Calculated properties

InCuCo (space group #156), under biaxial strain of -0.5% in the (0001) plane by LDA → lattice constant a 4.173 Å, lattice constant c 5.223 Å, density 10.01 g/cm³, mean distance to the nearest neighbour 2.534 Å, shortest distance from Co to its first shell of neighbours 2.534 Å, longest distance from Co to its first shell of neighbours 3.011 Å
ordered In0.75Ga0.25P (space group #25), under biaxial strain of -1.5% in the (001) plane by PET-MAD-S 1.6 (machine-learned potential) → volume 23.9 Å³ per atom
ordered Hf0.375Ti0.625N (space group #115) by PBE → density of states within about 0.4 eV of the Fermi level 0.417 states/eV per atom, energy relative to the Pmmm order -3.179 meV/atom
manganous sulfide (space group #194), under an applied pressure of 20 GPa by LDA → net magnetic moment 0.00 μB per atom
HgMg3STe3 (space group #25), ε_[100] = -0.5%, uniaxial by PBEsol → lattice constant a 4.430 Å, lattice constant b 8.956 Å, lattice constant c 6.207 Å, density 4.642 g/cm³, mean distance to the nearest neighbour 2.627 Å, shortest distance from S to its first shell of neighbours 2.446 Å
ordered Hf0.5Zr0.5Se2, atomically thin sheet, uniaxially strained by +3% along a shortest lattice vector by PBEsol → hole mass (harmonic mean over directions) 0.158 m_e, energy relative to the unstrained cell 7.118 meV/atom, uniaxial stress, positive in tension 1.913 N/m
Zr2Si3C3Sn2 (space group #160) by TPSS → computed band gap 0.00 eV
Al8MoTi3 (space group #44) by PBEsol → lattice constant a 3.901 Å, lattice constant b 3.923 Å, lattice constant c 24.08 Å, density 4.103 g/cm³, mean distance to the nearest neighbour 2.686 Å, shortest distance from Ti to its first shell of neighbours 2.696 Å
Ca2RbCsI6 (space group #123) by PBEsol → elastic constant C33 38.36 GPa, elastic constant C44 5.33 GPa
BeLiP (space group #129) by WC → formation energy -0.59 eV per atom
WSiC2 (space group P63mc), -3% biaxial strain in the (11-20) plane by PET-OMat-S (machine-learned potential) → energy relative to the unstrained cell 27.68 meV/atom, mean in-plane stress, positive in tension -12.62 GPa
HfFe2CaO6 (space group #155) by PBEsol → volume 10.2 Å³ per atom
MgBi2SnO6 (space group Cm), at 7.5 GPa by PBE → lattice constant a 5.821 Å, lattice constant b 5.685 Å, lattice constant c 8.042 Å, density 8.200 g/cm³, mean distance to the nearest neighbour 2.021 Å, shortest distance from Bi to its first shell of neighbours 2.158 Å
NbTaCN (space group #156), under biaxial strain of -2.4% in the (10-10) plane by PBEsol → lattice constant c 5.717 Å, density 9.454 g/cm³, mean distance to the nearest neighbour 2.015 Å, shortest distance from N to its first shell of neighbours 2.022 Å, longest distance from N to its first shell of neighbours 2.071 Å, strain normal to the (10-10) plane 3.924 %
ordered Al0.25In0.75As (space group #215), +1.5% shear deformation between [110] and [001] by LDA → energy relative to the unstrained cell 0.751 meV/atom, shear stress 0.611 GPa
Zn2SrBaO2S2 (space group #38) by PBEsol → mean electron effective mass 0.42 electron masses
GaAlIn2O6 (space group #146), under biaxial strain of +1.2% in the (0001) plane by PBE → volume 11.4 Å³ per atom
ordered Ge0.5Si0.5O2 (space group #173) by MACE-MPA-0 (machine-learned potential) → volume 17.2 Å³ per atom
thorium monophosphide (space group #221) by r2SCAN → volume 22.5 Å³ per atom [experimental value: ThP (Fm-3m): volume 24.69 Å³/atom (diffraction)]
CaBi2 (space group Cmcm) by MACE-MPA-0 (machine-learned potential) → formation energy -0.56 eV per atom
Cd3PbTe4 (space group #160) by PBEsol → volume 36.9 Å³ per atom
ordered Cd0.25Zn0.75O (space group #215) by PBEsol → Poisson's ratio (Hill average) 0.391, longitudinal speed of sound in a polycrystal 5.404 km/s, transverse speed of sound in a polycrystal 2.283 km/s, elastic Debye temperature 328.2 K
AlBP2 (space group #156), ε_biax = +2% in the (0001) plane, all other strains zero by SCAN → mean electron effective mass 0.41 electron masses
Cd2SnSe2Te (space group #71) by MACE-MPA-0 (machine-learned potential) → volume 26.7 Å³ per atom